DFT results

Crystal & Symmetry & System & Functional & Result & measured \\
\hline
RuSn$_{8}$ intermetallic & P-62m & - & HSE06 hybrid DFT & enthalpy of formation 0.03 eV per atom & - \\
TaNbW2 & Fm-3m & - & RPA@r2SCAN & enthalpy of formation -0.07 eV per atom & - \\
Ga$_{2}$B$_{4}$N$_{3}$As$_{3}$ & Amm2 & - & HSE06+D3(BJ) & electron band mass 0.46 m_0 & - \\
Mg$_{8}$SSe$_{7}$ & P3m1 & - & HSE06 hybrid DFT & calculated minimum direct energy gap 3.716 eV; directionally averaged hole effective mass (harmonic mean) 0.737 m_0 & - \\
Pt5Al7 & Amm2 & - & SG4 & density of states N(E) averaged over approximately E$_{F}$ ± 0.4 eV 0.335 states/eV per atom & - \\
Ta3VCo2 & Fmm2 & - & r2SCAN+rVV10 & enthalpy of formation -0.12 eV per atom & - \\
rubidium vanadium sulfide (RbVS$_{2}$) & R-3m & - & TASK & density of states N(E) averaged over approximately E$_{F}$ ± 0.2 eV 0.839 states/eV per atom; Fermi velocity averaged over the Fermi surface 1.114 10⁵ m/s; spin polarization near E$_{F}$ 100 %; largest local magnetic moment (spin contribution) 2.134 μB & - \\
titanium nickel arsenide (TiNi$_{5}$As) & P4/mmm & - & HSE06 hybrid DFT & calculated band-gap energy 0.00 eV & - \\
YZnGa intermetallic & Imm2 & -2% uniaxial strain along [001] & GGA-PBEsol & longest Y bond length in the first coordination shell 3.589 Å; avg. transverse strain ε$_{T}$ 0.501 % & - \\
C$_{3}$H$_{9}$Br$_{2}$IS & C2/c & - & HSE06 hybrid DFT & calculated minimum direct energy gap 3.569 eV & - \\
aluminum tungsten oxide (Al$_{2}$W$_{2}$O$_{7}$) & C2/m & at 5 GPa & OFR2 & density of states N(E) averaged over approximately E$_{F}$ ± 0.4 eV 0.229 states/eV per atom & - \\
Mg$_{2}$Co$_{3}$Ga intermetallic & R-3m & - & DFT-LDA & enthalpy of formation -0.13 eV per atom & - \\
magnesium cadmium zinc oxide (MgCdZn$_{2}$O$_{4}$) & R3m & +2% uniaxial strain along [0001] & GGA-PBEsol & cell volume per atom 12.9 Å^3/atom & - \\
Si (silicon) & P4$_{2}$/mnm & - & r2SCAN meta-GGA & 50th-percentile optical transition energy 4.159 eV; total-energy difference E − E_P43212 -62.06 meV atom⁻¹ & - \\
hexagonal ditantalum nitride & P-31m & -1.5% biaxial strain in the (0001) plane & r2SCAN meta-GGA & cell length a 5.211 Å; cell length c 5.002 Å; crystal density 15.92 g cm⁻³; ⟨d$_{NN}$⟩ 2.137 Å; shortest N–neighbor distance in the first coordination shell 2.133 Å; longest N bond length in the first coordination shell 2.150 Å & unstrained Ta2N (P-31m): a = 5.285, c = 4.919 Å; unstrained Ta2N (P63/mmc): density = 15.6 g/cm³ (300 K, bulk material) \\
NaTiS$_{2}$ (sodium titanium disulfide) & P-3m1 & at 10 GPa & SCAN+rVV10 & density of states N(E) averaged over approximately E$_{F}$ ± 0.2 eV 0.487 states/eV per atom; Fermi velocity averaged over the Fermi surface 3.822 10⁵ m/s & - \\